ZnSn3O4 in P4mm, #99 / rev-vdW-DF2 / directionally averaged hole effective mass (harmonic mean) 0.910 m_0
delta-titanium hydride, -2.25% (110) biaxial strain / DFT (PBE) / average DOS within approximately ±0.2 eV of the Fermi level 0.447 states/eV per atom / ΔE vs. the undeformed cell 0.011 meV/atom / mean in-plane stress (negative in compression) -2.028 GPa
Li3FeN2 (lithium iron nitride) in Ibam, #72, applied [001]–[100] shear of +1.8% / MACE-MPA-0 (machine-learned potential) / ΔE vs. the undeformed cell 0.430 meV/atom / shear stress σs 0.823 GPa
HfZr2S5Se in P3m1 / DFT (PBE) / electron effective mass m* 0.57 m_0
SnCSi in Cm / PET-OMat-S (machine-learned potential) / lowest zone-center optical phonon frequency (negative if imaginary) 87.22 cm⁻¹
In5AlN6 in P3m1, +0.75% biaxial strain in the (0001) plane / GFN1-xTB (tight binding) / ΔE vs. the undeformed cell 0.776 meV/atom / mean in-plane stress (negative in compression) 0.985 GPa
Sc2InN3 in Immm, #71, uniaxial strain ε = -2.4% along [100] / AM05 / directionally averaged hole effective mass (harmonic mean) 0.555 m_0
cubic perovskite BaNbO3 in Pm-3m, #221 / DFT (r2SCAN) / volume 14 Å³/atom; vs experimental value: volume = 13.18 Å³/atom (diffraction)
Li8GeO6 in P6_3cm, #185, uniaxially strained by +4.5% along [1-100], zero transverse strain / DFT (r2SCAN) / directionally averaged hole effective mass (harmonic mean) 2.371 m_0 / ΔE vs. the undeformed cell 8.229 meV/atom / uniaxial normal stress (compression negative) 6.017 GPa
Mo4AlC3 in P6_3/mmc, #194, uniaxial strain ε = +1.5% along [11-20] / DFT (r2SCAN) / average DOS within approximately ±0.4 eV of the Fermi level 0.602 states/eV per atom / ΔE vs. the undeformed cell 1.945 meV/atom / uniaxial normal stress (compression negative) 3.544 GPa
WCoSi4 in P4/mmm, #123 / SevenNet-0 (machine-learned potential) (remark: without LO-TO splitting) / highest optical phonon frequency at Γ 396 cm⁻¹
BaPbOS in R3m / DFT (PBE) (remark: doubtful) / directionally averaged hole effective mass (harmonic mean) 0.948 m_0